Simulation summary

Task: estimate the r2SCAN result for bromine on the selenium site (next to 3 Bi) in a sheet of Bi₃SbSe₃Te₃ (1 in 6) (remark: doubtful).
Answer: work function 4.38 eV

Q: What does HSE06@PBE give for an ultrathin sheet of ordered InTe₀.₅Se₀.₅?
A: The computed VBM–CBM gap is 2.01 eV.

Q: What does r2SCAN give for the (110) surface of L10 NiFe (P4/mmm) (7.0 Å film)?
A: The work function is 4.60 eV.

Q: What does r2SCAN give for the (11-20) surface plane of KScO₂ (potassium scandium oxide) (#166) (9.6 Å film)?
A: The IP is 3.95 eV.

Q: What does PBE give for the (100) surface plane of PtPdSi (platinum palladium silicide) (#119) (6.1 Å film)?
A: The average nearest-neighbor distance is 2.427 Å, the film thickness t from the outermost nuclear positions is 4.010 Å and the shortest nearest-neighbor distance is 2.414 Å.

Q: What does LDA give for indium(III) telluride (#166) (remark: doubtful: it includes the strain energy of another functional's geometry)?
A: The ΔEf is -0.25 eV atom⁻¹.
Experimentally, In2Te3 (F-43m) has a formation enthalpy of -191.7 kJ/mol.

Task: estimate the LDA result for a sheet of BiSb3STe5 (Cm) (2 layers).
Answer: computed minimum direct band gap 0.388 eV

Task: estimate the PBEsol result for the (100) surface of In2GaP3 (I-4m2) (8.1 Å film).
Answer: EA 4.08 eV

Q: What does LDA give for thallium on the mercury site in ordered Mg₀.₅Hg₀.₅S (#160) (under +1.5% of biaxial strain in the (0001) plane ({111} on the underlying cubic axes), 1 in 7) (remark: doubtful: it includes the strain energy of another functional's geometry)?
A: The substitution energy E_sub is 0.58 eV.

Task: estimate the mBJ result for bismuth on the phosphorus site (next to 2 Al and 2 Ga) in InGaAl₂P₄ (indium gallium aluminum phosphide) (#115) (12.5% Bi).
Answer: computed largest eigenvalue gap in the neighborhood of the Fermi level 1.683 eV and computed electronic gap between occupied and empty levels 1.683 eV

Q: What does BLYP give for the (0001) surface plane of Ti₃N₂ (titanium nitride) (#167) (7.2 Å film) (remark: doubtful: it includes the strain energy of another functional's geometry)?
A: The E_surf is 2.32 J m-2.

Q: What does PBE0@PBE give for Al substituting for Ga (site 1 of 5) in Ga5P2As3 (Cm) (1 in 15)?
A: The computed largest eigenvalue gap in the neighborhood of the Fermi level is 2.518 eV and the computed electronic gap between occupied and empty levels is 2.518 eV.
Experimentally, undoped GaAs0.6P0.4 (alloy, F-43m) has a band gap of 1.91 eV (300 K).

Task: estimate the PBEsol result for B3 hafnium nitride.
Answer: lattice parameter a 4.862 Å

Task: estimate the AM05 result for the (110) surface plane of Mn-Zn-Al compound Mn₃Zn₂Al (#123) (7.8 Å film).
Answer: work function 3.91 eV

Q: What does PBEsol give for the (11-20) surface plane of Li-Ir compound LiIr (#187) (4.0 Å film)?
A: The work function is 3.71 eV.

Task: estimate the PBE result for the (100) surface of W2Mo3 (C2/m) (7.0 Å film) (remark: doubtful: it includes the strain energy of another functional's geometry).
Answer: E_surf 3.27 J m-2

Q: What does PBE give for the (110) surface plane of Ir-Co-Al compound IrCoAl₂ (#123) (6.2 Å film) (remark: doubtful: it includes the strain energy of another functional's geometry)?
A: The E_surf is 2.13 J m-2.

Q: What does MACE-MPA-0+D3(BJ) (machine-learned potential) give for neutral oxygen at an interstitial site in TiSnS₄ (titanium tin sulfide) (#156) (24-atom cell, from the pure elements)?
A: The defect formation enthalpy ΔHf is -1.19 eV.

Q: What does HSE03 give for a (010) film of CaSb2 (about 9 Å thick, with Eu for the outermost Ca)?
A: The computed VBM–CBM gap is 0.00 eV.

Task: estimate the HSE06@PBE result for BaS (P63/mmc).
Answer: computed VBM–CBM gap 3.34 eV
When BaS (rock salt, Fm-3m) is measured, the band gap is 3.78 eV (indirect).

Task: estimate the PBEsol+D3 result for the (10-10) surface plane of ordered Mg₀.₅Zn₀.₅O (#166) (3.5 Å film).
Answer: EA 3.73 eV

Task: estimate the PBE0@PBE result for the (010) surface of monoclinic HfO2 (P21/c) (5.2 Å film).
Answer: computed VBM–CBM gap 4.19 eV
Experiment gives bulk HfO2 (monoclinic, P21/c) a band gap of 5.7 eV.

Q: What does LDA give for the neutral sulfur vacancy (site 2 of 2) in Zn₂Hg₂S₃Se (#25) (32-atom cell, from the pure elements) (remark: doubtful: it includes the strain energy of another functional's geometry)?
A: The defect formation enthalpy ΔHf is 2.20 eV.

Q: What does PBEsol+D3 give for Be₆P₂BiAs (#42)?
A: The computed VBM–CBM gap is 0.00 eV.

Task: estimate the PBE result for the (10-11) surface plane of cobalt aluminide (#166) (4.7 Å film) (remark: doubtful).
Answer: spin polarisation near the Fermi level -22.40 %

Task: estimate the PBE result for the (11-20) surface plane of TaSiC₂ (#160) (9.6 Å film).
Answer: density of states within about 0.2 eV of the Fermi energy 0.235 states/eV per atom

Q: What does PBEsol give for iodine on the bromine site in a sheet of Ge₂PBr (1 in 8) (remark: doubtful)?
A: The EA is 4.20 eV.

Q: What does PBEsol give for the (101) surface of CuO (P42/mmc) (5.1 Å film)?
A: The E_surf is 0.85 J m-2.

Task: estimate the HSE06@PBE result for the (110) surface of diamond cubic Si (Fd-3m) (7.7 Å film, hydrogen-capped).
Answer: computed VBM–CBM gap 1.86 eV
Experiment gives bulk Si (diamond structure, Fd-3m) a band gap of 1.11 eV.

Task: estimate the PET-OMat-S (machine-learned potential) result for the (0001) surface plane of W-Re compound W₃Re (#166) (4.5 Å film).
Answer: E_surf 3.36 J m-2

Task: estimate the PBE result for the (100) surface plane of WGeSi (#107) (6.5 Å film).
Answer: work function 4.78 eV

Task: estimate the PBEsol result for SnGeSi₂O₈ (#2).
Answer: electron effective mass m* 0.31 mₑ